Calculated properties

When BeCdSi2As4 (Pc) is calculated with r2SCAN+rVV10, the calculated band gap is 1.3 eV.
We ran r2SCAN+rVV10 on YbCaN (P3m1, trigonal) and found that its calculated band gap is 0.0 eV.
When BiCdCa2As (Cmc21, orthorhombic) is calculated with DFT-HSE06, the calculated band gap is 0.9 eV.
We ran DFT-HSE06 on Mg6SbAsN2 (Fm-3m, cubic) and found that its calculated band gap is 1.9 eV.
Experimentally, InS (orthorhombic, Pnnm) has a band gap of 2.11 eV (single crystal, 10 K, optical absorption). We ran DFT-r2SCAN on InS (Pnma, orthorhombic) and found that its calculated band gap is 1.9 eV.
We ran DFT-HSE06 on Ga2AgLiS4 (I-4, tetragonal) and found that its calculated band gap is 3.2 eV.
When Lu2CaS4 (C2/m, monoclinic) is calculated with DFT-HSE06, the calculated band gap is 3.0 eV.
We ran DFT-HSE06 on Ga2C3N6 (R-3c, rhombohedral) and found that its calculated band gap is 3.1 eV.